* InGaNAs, (11-20)-oriented film, thickness: approx. 8 Å, indexing: ordered cell, substitution: P for outermost As: DFT-PBE ionization potential (IP) 5.23 eV
* CaZnBiF (space group P4/nmm), (100) surface, 6.3 Å film: DFT-PBEsol (remark: doubtful) electron work function 2.87 eV
* hafnium zirconium selenide HfZrSe4, neutral Zr antisite on the Hf site in a sheet, 36-atom supercell: DFT-PBEsol electron affinity χ 5.18 eV
* SnGe2Si5 (space group Amm2, orthorhombic): GFN1-xTB (tight binding) polycrystalline transverse sound velocity 3.058 km/s, Debye temperature derived from elastic moduli 355.2 K
* Cd4MgZn3Te8 (space group I-4m2): PET-OMAD-S+D3(BJ) (machine-learned potential) G_H 16.18 GPa, Hill-averaged Young's modulus 43.52 GPa, maximum zone-centre phonon frequency ω_max of the modelled cell 279.9 cm^-1, excess enthalpy over a mechanical mixture of P-4m2 CdZnTe2 and P-4m2 CdMgTe2 3.628 meV per atom, ν_VRH 0.345, longitudinal wave velocity of the polycrystalline aggregate 3.445 km/s
* FeSi-type OsSi (space group P2_13, cubic): HSEsol calculated electronic band gap 1.14 eV; vs experiment: band gap = 0.34 eV (cubic)
* scheelite-type PbWO4 (space group I4_1/a, tetragonal), (001) slab, 14.9 Å thick: DFT-r2SCAN ionization potential (IP) 7.40 eV
* hafnium cobalt nickel silicide HfCoNiSi2 (space group I-4m2, tetragonal), (100) slab, 3.7 Å thick: vdW-DF-cx DOS within ~0.2 eV of E_F 0.603 states/eV per atom
* WMoTe3Se, sheet: PW91 (remark: doubtful) electron affinity χ 3.69 eV
* W-Mn-Sn compound WMn2Sn (space group Fm-3m, cubic), (110) slab, 6.5 Å thick: DFT-PBE (remark: doubtful) specific surface energy 2.01 J m-2
* potassium lithium gold sulfide KLiAu2S2 (space group Amm2, orthorhombic), (010) slab, 5.9 Å thick: DFT-PBEsol (remark: doubtful: it includes the strain energy of another functional's geometry) specific surface energy 0.12 J m-2
* monoclinic ZrO2, (010) slab, 7.8 Å thick: vdW-DF-cx electron affinity χ 1.26 eV; vs experiment: ZrO2 (phase not stated): electron affinity = 2.07 eV
* InAl3AsSb3 (space group R3m, rhombohedral), substitutional Se on the Sb site (next to 1 Al and 3 In), 16.7% Se doping: LAK calculated gap between the highest occupied and lowest unoccupied levels 0.000 eV
* hcp Fe (space group P6_3/mmc, hexagonal), (0001) slab, 7.6 Å thick: DFT-PBE (remark: doubtful) DOS within ~0.2 eV of E_F 1.788 states/eV per atom
* MoTe2 (space group P21/m): r2SCAN+D3(BJ) DOS within ~0.4 eV of E_F 0.297 states/eV per atom
* PdNiGeSi (space group Pmn2_1, orthorhombic), (100) slab, 8.4 Å thick: DFT-PBE average nearest-neighbour interatomic distance 2.355 angstrom, distance between the top and bottom atomic planes of the slab 6.841 angstrom, min. internuclear distance 2.223 angstrom
* magnesium zinc selenide MgZnSe2 (space group P6_3mc, hexagonal): DFT-PBE volume 25.3 Å³ per atom
* CrB-type CaSi (space group Cmcm, orthorhombic), (001) slab, 7.7 Å thick: DFT-PBEsol DOS within ~0.2 eV of E_F 0.493 states/eV per atom
* Ge2CO2 (space group I-4m2, tetragonal), neutral Ge antisite on the C site, 25-atom supercell: HSE06@PBE calculated largest E_g near the Fermi energy 1.415 eV, calculated gap between the highest occupied and lowest unoccupied levels 1.415 eV
* Mg2BrCl3 (space group C2/m, monoclinic), two-dimensional structure, 1 ML: PBE+D3(BJ) electron affinity χ 2.25 eV
* Cd3ZnSeTe3 (space group R3m), neutral Cd-on-Zn antisite, 32-atom cell, from the pure elements: DFT-r2SCAN energy of formation -0.04 eV
* SnSi5C4Ge2 (space group P3m1, trigonal), substitutional Bi on the Si site (site 4 of 5), 1 out of 15: DFT-PBEsol a-axis length 3.428 angstrom, avg. dopant–NN distance (4 neighbors) 2.489 angstrom, per-atom volume change ΔV/V_0 3.830 %
* hexagonal Gd2O3 (space group P-3m1): MACE-MPA-0 (machine-learned potential) volume 14.4 Å³ per atom; vs experiment: Gd2O3 (Ia-3): volume = 15.70 Å³/atom (diffraction)
* Na2MnCoAs2 (space group P-4m2): DFT-PBEsol (remark: doubtful) a-axis length 3.886 angstrom, lattice constant c 6.995 angstrom
* thallium titanium fluoride Tl2TiF6 (space group P-3m1, trigonal): DFT-PBE formation energy -2.75 eV atom⁻¹
* sodium lithium oxide NaLiO (space group P6_3/mmc, hexagonal), neutral missing Li atom, pure-element reservoirs, 24-atom supercell: PBE+D3(BJ) (remark: doubtful: it includes the strain energy of another functional's geometry) energy of formation 3.28 eV
* Sn4Ge3C (space group P-43m, cubic): PET-OMAD-S (machine-learned potential) maximum zone-centre phonon frequency ω_max of the modelled cell 460.4 cm^-1, excess enthalpy over a mechanical mixture of F-43m SnGe and F-43m SnC 114.2 meV per atom
* wurtzite AlN (space group P63mc), neutral Li interstitial, 48-atom cell, from the pure elements: DFT (LDA) (remark: doubtful: it includes the strain energy of another functional's geometry) energy of formation 3.48 eV
* indium phosphide InP, (110)-oriented film, roughly 12 angstroms thick: BLYP+D3(BJ) electron affinity χ 3.44 eV
* KAg2SbTe4 (space group I-42m, tetragonal): DFT-PBEsol formation energy -0.15 eV atom⁻¹
* Sc2AlGaO6 (space group R3): DFT-PBEsol (remark: doubtful: it includes the strain energy of another functional's geometry) excess enthalpy over a mechanical mixture of R-3 ScAlO3 and R-3 ScGaO3 1.070 meV per atom
* hafnium telluride HfTe2 (space group P-3m1, trigonal): PBE+D3(BJ) a-axis length 3.878 angstrom, lattice constant c 6.544 angstrom, ρ 8.449 g/cm^3, average nearest-neighbour interatomic distance 2.869 angstrom, avg. interlayer spacing 6.544 angstrom; vs experiment: a = 3.951, c = 6.659 Å (CdI2 type)